First-principles data

Crystal  Space group  Method  Remark  Result  experimental value
alpha-Sn₂Hg₃K₂S₈  -  r2SCAN0  -  unit cell dimension a 19.725 Å; b lattice parameter 9.987 Å; cell length c 8.554 Å  a = 19.563, b = 9.853, c = 8.467 Å (single crystal, single-crystal X-ray diffraction, on the paper's own axes)
zinc bromide  No. 142  BLYP  it relaxed far from the starting structure  unit cell dimension a 13.864 Å; cell length c 21.929 Å  a = 11.389, c = 21.773 Å (diffraction)
L12 Cu₃Pd  -  r2SCAN-L  -  unit cell dimension a 3.698 Å  a = 3.662 Å (α', ordered Cu3Au type)
β-manganese monoboride  -  HSE06  -  unit cell dimension a 5.875 Å; b lattice parameter 2.956 Å; cell length c 4.297 Å  a = 5.58, b = 2.98, c = 4.15 Å (room-temperature XRD, on the paper's own axes)
magnesium tetraboride  No. 62  HSE06+D3  -  unit cell dimension a 5.370 Å; b lattice parameter 4.335 Å; cell length c 7.363 Å  a = 5.464, b = 4.428, c = 7.472 Å (diffraction, on the paper's own axes)
Mo3Sb7  Im-3m  r2SCAN+D3  -  unit cell dimension a 9.563 Å  a = 9.569 Å (Guinier X-ray powder diffraction)
full-Heusler TiRu₂Ge  -  MS2  -  unit cell dimension a 6.023 Å  a = 6.034 Å (polycrystal, 300 K, powder X-ray diffraction)
hcp gadolinium  -  B3LYP  -  unit cell dimension a 3.693 Å; cell length c 5.962 Å  a = 3.634, c = 5.781 Å (α, hP2, 298 K)
Ni3TeO6  R3  PBE+D3  D3 may have made this false  unit cell dimension a 5.118 Å; cell length c 13.838 Å  a = 5.11, c = 13.74 Å (trigonal (rhombohedral lattice), corundum-related, 300 K, hexagonal setting, X-ray diffraction)
HgBa₂S₅  No. 62  HSE06  -  unit cell dimension a 12.199 Å; b lattice parameter 8.762 Å; cell length c 8.455 Å  a = 12.19, b = 8.677, c = 8.371 Å (293 K, diffraction, on the paper's own axes)
In₂BaO₄  No. 14  optB88-vdW  -  unit cell dimension a 10.477 Å; b lattice parameter 5.892 Å; cell length c 14.566 Å; lattice parameter β 109.86 degrees  -
haydeeite (Cu₃MgO₆H₆Cl₂)  -  rev-vdW-DF2  -  unit cell dimension a 6.255 Å; cell length c 5.746 Å  a = 6.273, c = 5.747 Å (293 K, diffraction)